Simulation summary

According to r2SCAN meta-GGA, the 193Ir Mössbauer spectrum of Sc6Ir7Ga16 (Fm-3m) has an average isomer shift relative to Ir metal of -0.05 mm/s.
At the r2SCAN meta-GGA level, Mg2Ni (Fddd) shows a bare plasma frequency ωpl of 4.50 eV, a root-mean-square Fermi velocity of 5.55 ×10⁵ m/s, a product of resistivity and mean free path of 14.4 ×10⁻¹⁶ Ω m², an ωp,min of 3.83 eV, a maximum Drude plasma frequency of 5.21 eV and a resistivity × MFP along the best axis of 11.1 ×10⁻¹⁶ Ω m².
At the r²SCAN+rVV10 level, C12H8Cl3NO2S (P-1) shows an E_f of -0.2 eV per atom.
According to r2SCAN meta-GGA, Ta2Co2Zn (P4/mbm) has an incompressibility of 191 GPa.
At the r2SCAN meta-GGA level, Mg2HfIn4 (Cmmm) shows a ρλ figure of merit along the worst transport axis of 27.5 ×10⁻¹⁶ Ω m².
According to r2SCAN meta-GGA, LaNiSnSi (Cmcm) has a cell volume per atom of 21 A^3/atom.
At the r²SCAN+rVV10 level, Sr3GeP4 (Pnma) shows a Vzz at the Ge nucleus of -7.26 ×10²¹ V/m², an EFG asymmetry parameter η at the Ge site of 0.88, a magnitude of the Ge quadrupole coupling constant of 34.4 MHz and a highest nuclear quadrupole resonance frequency of germanium of 5.36 MHz.
According to r2SCAN meta-GGA, luzonite-type In3GaAs4 (P-43m) has a r2SCAN band gap without spin-orbit coupling of 0.28 eV. In the lab, In3GaAs4 (alloy, F-43m) shows a band gap of 0.57 eV (13 K, photoluminescence).
At the r2SCAN meta-GGA level, Sc3ZrSn (P21/m) shows an incompressibility of 76 GPa.
According to r2SCAN meta-GGA, Sr2Mg6Sn3 (P-62m) has an orbital-resolved DOS at EF for Sr 4d (eV⁻¹ per Sr atom) of 0.47, an orbital-resolved DOS at EF for Sn 5s (eV⁻¹ per Sn atom) of 0.011 and an orbital-resolved DOS at EF for Sn 5p (eV⁻¹ per Sn atom) of 0.29.
At the r²SCAN+rVV10 level, NbBr2F2 (Immm) shows a hull distance of 0.0 meV per atom, a cohesive energy of 4.49 eV per atom and a calculated density of 4.54 g/cm^3.
At the r2SCAN meta-GGA level, GdFe2B2 (I4/mmm) shows a number of 5d electrons per gadolinium atom in filled states of 2.2, a centroid of the occupied Gd 5d PDOS (EF = 0) of -3.14 eV, a number of 4f electrons per gadolinium atom in filled states of 7.0, a centroid of the occupied Gd 4f PDOS (EF = 0) of -4.80 eV, a number of 3d electrons per iron atom in filled states of 6.7 and a centroid of the occupied Fe 3d PDOS (EF = 0) of -2.82 eV.